InSbTe3 (space group R3m) was studied in TPSS (remark: doubtful: it includes the strain energy of another functional's geometry), where its ΔEf equals -0.2 eV per atom.
trigonal GaAlNP (space group P3m1) was studied in MACE-MPA-0+D3(BJ) (machine-learned potential), where its lowest optical phonon frequency at Γ (imaginary shown as negative) equals 114.3 cm^-1.
Within DFT (PBEsol), orthorhombic cobalt nickel silicide CoNi3Si8 (space group Pmmm) (ε_biax = +2% in the (001) plane) is found to have an average DOS within approximately ±0.4 eV of the Fermi level of 0.237 states/eV per atom.
Within DFT (PBEsol), AlInGa2O6 (space group P-3m1) (+0.5% biaxial strain in the (0001) plane) is found to have a mean atomic volume of 11 Å3/atom.
Within DFT (PBEsol), orthorhombic silver copper selenide (space group Cmcm) (shear strain of +1.8% between the [001] and [100] directions) is found to have a lowest optical phonon frequency at Γ (imaginary shown as negative) of 23.94 cm^-1.
Cd2AsI (space group R3m) was studied in PBE0, where its calculated minimum direct energy gap equals 1.077 eV.
Within DFT-LDA, hexagonal V2SbTe2 (space group P63/mmc) (remark: doubtful: it relaxed to a cell whose proportions differ from the given one's by over 8%) is found to have a mean atomic volume of 21 Å3/atom.
trigonal Zr3STe5 (space group P3m1) (ε_biax = -3% in the (0001) plane) was studied in PBE+D3(BJ), where its a-axis lattice constant equals 3.719 angstrom, its c equals 19.65 angstrom, its mass per unit volume equals 6.658 g/cm3, its mean nearest-neighbour distance equals 2.797 angstrom, its minimum first-shell distance around S equals 2.542 angstrom and its d_max from S to its first coordination shell equals 2.542 angstrom.
hexagonal molybdenum tantalum sulfide Mo3TaS8 (space group P-6m2) was studied in PBEsol+D3(BJ)-ATM, where its ΔEf equals -1.1 eV per atom.
B2 VRu (space group Pm-3m) (+2% biaxial strain in the (001) plane) was studied in DFT-LDA, where its average DOS within approximately ±0.2 eV of the Fermi level equals 1.551 states/eV per atom, its average Fermi velocity equals 3.058 10⁵ m/s, its E_strained − E_unstrained equals 9.811 meV per atom and its average in-plane stress (σxx + σyy)/2 (tensile > 0) equals 5.663 GPa.
rock-salt AgCl (space group Fm-3m) was studied in GFN1-xTB (tight binding), where its mean atomic volume equals 22 Å3/atom. Measurements on it find a volume of 21.33 Å³/atom (diffraction).
InGaNSb (space group Cm) was studied in rVV10, where its ΔEf equals 0.1 eV per atom.
Within SevenNet-l3i5+D3(BJ) (machine-learned potential), orthorhombic rubidium aluminate (space group Pna21) (remark: doubtful) is found to have a mean atomic volume of 16 Å3/atom. As measured, RbAlO2 (Fd-3m) has a volume of 15.47 Å³/atom (diffraction).
Within GFN1-xTB (tight binding), InGaN2 (space group Cm) (+1.5% uniaxial strain along [010]) is found to have a mean atomic volume of 15 Å3/atom.
Within PET-OMat-S (machine-learned potential), K2TlSbBr6 (space group Fm-3m) is found to have a mean atomic volume of 42 Å3/atom.
Within GFN1-xTB (tight binding), trigonal titanium(IV) oxide (space group P3121) (uniaxial strain ∥ [11-20]: +0.5%) (remark: doubtful) is found to have a reciprocal of the direction-averaged inverse hole effective mass of 2.616 m_e. In experiments on unstrained TiO2 (anatase, I41/amd), the hole mass is 0.8 m_e.
Within DFT (r2SCAN), Li6SbBi (space group R-3m) (+1% biaxial strain in the (0001) plane, other dimensions held) is found to have a me* of 0.35 m_e.
monoclinic ordered Cs0.5Rb0.5GeCl3 (space group Pm) (uniaxial strain ∥ [100]: +0.8%) was studied in SevenNet-0 (machine-learned potential), where its mean atomic volume equals 36 Å3/atom.
tetragonal titanium yttrium aluminum oxide TiYAl2O6 (space group I-42m) was studied in DFT (PBEsol), where its ΔEf equals -3.1 eV per atom.
rhombohedral trimanganese tellurate (space group R-3) (ε_biax = -1.5% in the (11-20) plane) was studied in DFT (PBEsol) (remark: not the ground state), where its magnetic moment per atom equals 1.5 μB per atom.
rhombohedral bismuth indium gallium selenide BiIn2GaSe6 (space group R3) was studied in GLLB-SC, where its reciprocal of the direction-averaged inverse hole effective mass equals 0.639 m_e.
TaNbO5 (space group Pm) (+2% uniaxial strain along [100], other dimensions held) was studied in HSE06@PBE, where its calculated band gap equals 3.8 eV.
tetragonal intermetallic PdHgPb4 (space group I422) was studied in DFT (PBE), where its average DOS within approximately ±0.2 eV of the Fermi level equals 0.415 states/eV per atom.
Within rVV10, Ti2N2O (space group Cmc21) (-3% uniaxial strain along [001]) is found to have a calculated band gap of 2.1 eV.